MgZn$_3$O$_4$ [Cm] was studied in DFT (PBEsol), where its unit cell dimension a equals 11.80 angstrom, its unit-cell edge length b equals 3.255 angstrom, its unit cell dimension c equals 5.609 angstrom, its density ρ equals 4.980 g/cm³, its average nearest-neighbor distance equals 1.969 angstrom and its interaxial angle β in the conventional cell equals 118.4 degrees.
CdZnS$_2$ [P3m1] was studied in DFT (PBEsol), where its unit cell dimension a equals 3.940 angstrom and its unit cell dimension c equals 13.07 angstrom.
Within DFT-LDA, Al$_{\mathrm{Ni}}$ in CoNiIn$_2$ [P4/mmm] (Al doping level: 12.5%) is found to have a unit cell dimension a of 3.070 angstrom, a unit cell dimension c of 6.177 angstrom, an average distance from the dopant site to its 8 nearest neighbors of 2.767 angstrom and a change in average atomic volume of 1.855 %.
Sb substituting for Se in Zn3Se2S [Imm2] (10% Sb) was studied in DFT (PBE), where its unit cell dimension a equals 3.991 angstrom, its unit-cell edge length b equals 12.01 angstrom, its unit cell dimension c equals 5.700 angstrom, its average distance from the dopant site to its 4 nearest neighbors equals 2.584 angstrom and its change in average atomic volume equals 1.583 %.
Within DFT (PBE), Zr$_6$CN$_3$ [R3] is found to have a unit cell dimension a of 5.680 angstrom and a unit cell dimension c of 15.83 angstrom.
Within DFT-LDA, Be3Cu [C2/m] is found to have a unit cell dimension a of 7.852 angstrom, a unit-cell edge length b of 2.658 angstrom and a unit cell dimension c of 7.108 angstrom.
Within DFT (PBE), Mg5In [P-62m] is found to have a unit cell dimension a of 5.556 angstrom and a unit cell dimension c of 5.153 angstrom.
Within DFT (PBE), Hf$_3$NbN$_4$ [Pm-3m] is found to have a unit cell dimension a of 4.507 angstrom.
NbPt2 [Immm] was studied in DFT (PBE), where its unit cell dimension a equals 2.832 angstrom, its unit-cell edge length b equals 3.978 angstrom, its unit cell dimension c equals 8.562 angstrom, its density ρ equals 16.63 g/cm³, its average nearest-neighbor distance equals 2.812 angstrom and its shortest interatomic distance equals 2.810 angstrom. In the lab, it shows a = 2.801, b = 3.951, c = 8.459 Å (diffraction, on the paper's own axes).
Within DFT-LDA, MnP-type WP [Pnma] is found to have a unit cell dimension a of 5.662 angstrom, a unit-cell edge length b of 3.211 angstrom, a unit cell dimension c of 6.190 angstrom, a density ρ of 12.68 g/cm³, an average nearest-neighbor distance of 2.444 angstrom and a shortest interatomic distance of 2.444 angstrom. Experimentally, WP (Pnma) has a = 5.722, b = 3.243, c = 6.211 Å (MnP-type orthorhombic, 300 K, Pnma setting, powder X-ray diffraction, on the paper's own axes) and a density of 12.3 g/cm³ (MnP-type).
Within DFT (PBEsol), Sn$_2$SeTe [R-3m] is found to have a unit cell dimension a of 4.331 angstrom, a unit cell dimension c of 21.12 angstrom, a density ρ of 6.447 g/cm³, an average nearest-neighbor distance of 3.024 angstrom and a shortest interatomic distance of 2.989 angstrom.
Within DFT (PBEsol), In$_2$Fe$_2$CSe [P4mm] is found to have a unit cell dimension a of 3.572 angstrom and a unit cell dimension c of 8.139 angstrom.
InGa$_2$N$_3$ [P6$_3$mc] was studied in DFT (PBEsol), where its unit cell dimension a equals 3.293 angstrom and its unit cell dimension c equals 16.22 angstrom.
Cl$_{\mathrm{Se}}$ (6-fold site) in paraguanajuatite (bismuth selenide) (Cl doping level: 8.33%) was studied in PBE+D3(BJ), where its unit cell dimension a equals 4.191 angstrom, its unit cell dimension c equals 28.12 angstrom, its average distance from the dopant site to its 6 nearest neighbors equals 3.118 angstrom and its change in average atomic volume equals 1.108 %.
Ga$_{\mathrm{Ge}}$ (site 3 of 3) in Ge$_3$Si$_5$ [R3m] (1 in every 12 substituted) was studied in DFT (PBE), where its unit cell dimension a equals 3.943 angstrom, its unit cell dimension c equals 38.73 angstrom, its average distance from the dopant site to its 4 nearest neighbors equals 2.433 angstrom and its change in average atomic volume equals 0.194 %.
A (0001)-cut slab of iron (~10 Å thick) was studied in DFT (PBEsol) (remark: doubtful), where its unit cell dimension a equals 2.429 angstrom, its average nearest-neighbor distance equals 2.352 angstrom and its distance between the outermost atomic planes equals 7.644 angstrom.
Within DFT (PBE), Y2Sc3N5 [Immm] is found to have a unit cell dimension a of 3.307 angstrom, a unit-cell edge length b of 4.698 angstrom and a unit cell dimension c of 16.57 angstrom.
Within DFT (PBEsol), C$_{\mathrm{N}}$ (next to 6 Sc) in LuSc$_2$N$_3$ [P-3m1] (C doping level: 8.33%) is found to have a unit cell dimension a of 3.229 angstrom, a unit cell dimension c of 7.902 angstrom, an average distance from the dopant site to its 6 nearest neighbors of 2.279 angstrom and a change in average atomic volume of 0.962 %.
Si$_{\mathrm{Hf}}$ in monoclinic hafnium oxide [P2$_1$/c] (1 in every 8 substituted) was studied in DFT (PBEsol), where its unit cell dimension a equals 5.053 angstrom, its unit-cell edge length b equals 5.030 angstrom, its unit cell dimension c equals 5.301 angstrom, its average distance from the dopant site to its 7 nearest neighbors equals 2.027 angstrom and its change in average atomic volume equals -2.682 %.
Within r2SCAN meta-GGA, YCuAs$_2$ [P4/nmm] is found to have a unit cell dimension a of 3.887 angstrom, a unit cell dimension c of 9.921 angstrom, a density ρ of 6.698 g/cm³, an average nearest-neighbor distance of 2.670 angstrom and a shortest interatomic distance of 2.491 angstrom. Experimentally, it has a = 3.888, c = 9.881 Å (293 K, diffraction).
Within DFT (PBEsol), a free-standing 2D crystal of Si$_2$CO$_2$ is found to have a unit cell dimension a of 2.939 angstrom and a distance between the outermost atomic planes of 3.849 angstrom.
C$_{\mathrm{N}}$ (next to 1 Si) in zinc silicon nitride [R3m] (-1.2% biaxial strain in the (0001) plane (indexed on the ordered cell), 1 in 14) was studied in DFT (PBEsol), where its unit cell dimension a equals 3.022 angstrom, its unit cell dimension c equals 15.67 angstrom, its mean nearest-neighbor distance d$_{NN}$ of the dopant site equals 1.728 angstrom and its change in average atomic volume equals 0.622 %.
Within DFT (PBE), Ga$_{\mathrm{Al}}$ (next to 5 Al and 7 Cu) in Cu$_3$Al$_4$ [C2/m] (1 in every 20 substituted) is found to have a unit cell dimension a of 8.738 angstrom, a unit-cell edge length b of 2.874 angstrom, a unit cell dimension c of 7.954 angstrom, an average distance from the dopant site to its 12 nearest neighbors of 2.745 angstrom and a change in average atomic volume of 0.173 %.
B$_{\mathrm{C}}$ (next to 6 Ta) in HfTa$_3$C$_4$ [Pm-3m] (1 in every 16 substituted) was studied in r2SCAN meta-GGA, where its unit cell dimension a equals 4.510 angstrom, its average distance from the dopant site to its 6 nearest neighbors equals 2.251 angstrom and its change in average atomic volume equals 0.468 %.